First-principles data

Task: estimate the HISS result for KNaSbH in No. 156.
Answer: average volume per atom 29.4 Å³/atom

Task: estimate the DFT-r2SCAN result for Co3Ga2Ge in No. 65 (+1.2% shear strain between [100] and [001]) (remark: without LO-TO splitting).
Answer: highest-frequency Γ mode without LO–TO splitting 266 cm⁻¹

Task: estimate the DFT (LDA) result for Rb2NaInF6 in I4/m (remark: doubtful: it includes the strain energy of another functional's geometry).
Answer: formation energy -2.94 eV/atom

Task: estimate the DFT-PBEsol result for titanium aluminide (TiAl) in No. 63.
Answer: average DOS within approximately ±0.4 eV of the Fermi level 0.839 states/eV per atom and maximum zone-centre phonon frequency ω_max of the modelled cell 428.0 cm⁻¹

Task: estimate the DFT-r2SCAN result for ordered PbS0.8Te0.2 in No. 12.
Answer: formation energy -0.63 eV/atom

Task: estimate the DFT-PBEsol result for Mg3Y3CuSi2 in No. 189 (remark: doubtful).
Answer: electron-phonon resistivity at 300 K 59.7 micro-ohm cm

Task: estimate the DFT-PBEsol result for InAl2P2Sb in No. 119 (at 8 GPa).
Answer: computed electronic band gap 0.72 eV

When LaCuO2 (R-3m) is measured, the volume is 18.10 Å³/atom (diffraction).
Task: estimate the DFT-HSE06 result for LaCuO2 in Pmma.
Answer: average volume per atom 16.2 Å³/atom

Task: estimate the HSE06+BSE result for CTGS (Ca3Ga3Si2TaO14).
Answer: exciton binding energy (lowest direct state) 1.145 eV, energy of the first bright exciton 4.822 eV and 589 nm refractive index with excitonic contributions included 1.900

Task: estimate the PET-OMAD-S (machine-learned potential) result for Hf2TaAlC4 in No. 47 (remark: without LO-TO splitting).
Answer: highest-frequency Γ mode without LO–TO splitting 731 cm⁻¹

Task: estimate the rVV10 result for Lu2PbBr2 in No. 166 (on the lattice of Lu2PbCl2).
Answer: computed electronic band gap 0.00 eV

Task: estimate the r²SCAN+rVV10 result for Hg3Zn4Se7 in R3.
Answer: formation energy -0.56 eV/atom

Task: estimate the DFT-r2SCAN result for In5N3As2 in C2.
Answer: mass per unit volume 6.418 g/cm^3, mean NN distance 2.272 Å, a 11.95 Å, lattice parameter b 5.445 Å, lattice parameter c 8.488 Å and conventional-cell β 134.1 °

Task: estimate the PET-MAD-S 1.6 (machine-learned potential) result for Cs2KTlF4 in No. 8.
Answer: average volume per atom 24.6 Å³/atom

Task: estimate the HISS result for half-Heusler MgCuSb in No. 216.
Answer: average DOS within approximately ±0.2 eV of the Fermi level 0.067 states/eV per atom

Q: What does MACE-MPA-0 (machine-learned potential) give for ordered InP0.4As0.6 in No. 119 (on the lattice of In5P2Sb3)?
A: The lowest q = 0 optical phonon frequency ν_opt (minus sign if imaginary) is 45.46 cm⁻¹.